Compound	Space group	Functional	Remark	Mean atomic volume [Å³ per atom]	measured
VTa2C2	Immm	r2SCAN meta-GGA	-	12	-
BiInS3	Cm	rVV10	-	25	-
Y₂Ni₄AlGe₃	P4̄m2, No. 115	HSE06 hybrid DFT	-	16	-
MoW₅Al₈	Cmmm, No. 65	r2SCAN meta-GGA	-	15	-
Pt₄Ni₃Ga	I4/mmm, No. 139	PET-OMat-S (machine-learned potential)	-	14	-
Zr4S3OH4Br4	R3m	rev-vdW-DF2	-	18	-
Zr₂FePtAs₂	I4̄2d, No. 122	DFT (PBEsol)	-	18	-
Ag₂HgSnS₄	Pmn2₁, No. 31	r2SCAN meta-GGA	-	25	-
MnAu₄Zn₃	P4/mmm, No. 123	r2SCAN meta-GGA	not the ground state	16	-
Cu₈Zn₂GaGe	P1̄, No. 2	DFT (PBEsol)	-	12	-
Sc2BiTe	R-3m	PET-MAD-S 1.6 (machine-learned potential)	-	26	-
MgAl2Nb6C3	Cm	PET-OMAD-S (machine-learned potential)	-	15	-
LiGaSe₂	I4̄2d, No. 122	r2SCAN meta-GGA	-	23	LiGaSe2 (Pna21): volume 22.98 Å³/atom (diffraction)
Al4GaSb3Se3	Pmm2	r2SCAN meta-GGA	-	28	-
Nb₈Mn₃Fe₅	Pm3̄m, No. 221	DFT (PBEsol)	-	14	-
ScRu₂Ga₂	P4/mbm, No. 127	MACE-MPA-0 (machine-learned potential)	-	15	-
ScZr₅Ru₄	P4/mmm, No. 123	PET-OMat-S (machine-learned potential)	-	19	-
In₃Se	R3̄m, No. 166	r2SCAN meta-GGA	-	27	-
Ag₄Si₂SeSTe₄	Cm, No. 8	r2SCAN meta-GGA	-	28	-
YNbIr₂Sb₂	Pmn2₁, No. 31	r2SCAN meta-GGA	-	22	-
Ta4NbFe	C2/m	HSE06 hybrid DFT	-	17	-
pyrite-type SiN₂	-	DFT (PBEsol)	-	7	-
CdTiTeO₆	P312, No. 149	HSE06 hybrid DFT	-	12	-
HfSSe	Cm	HSE06+D3	-	24	-
Mn2Ag2AsS6	C2/m	DFT (PBEsol)	not the ground state	19	-
Y3AgPd8Bi4	I4/mmm	PET-MAD-S 1.6 (machine-learned potential)	-	20	-
VSn	I4/mmm	PET-MAD-S 1.6 (machine-learned potential)	-	19	-
LaC₈	P6/mmm, No. 191	MS2	-	11	-
ScPd₂In₂	P3̄m1, No. 164	MS-PBEl	-	20	-
RhCu₄Al₅	P4/m, No. 83	r²SCAN+rVV10	-	13	-
MgZrNi2	Fm-3m	r2SCAN meta-GGA	-	15	-
Th2Pb2IBr11	P1	r2SCAN meta-GGA	-	38	-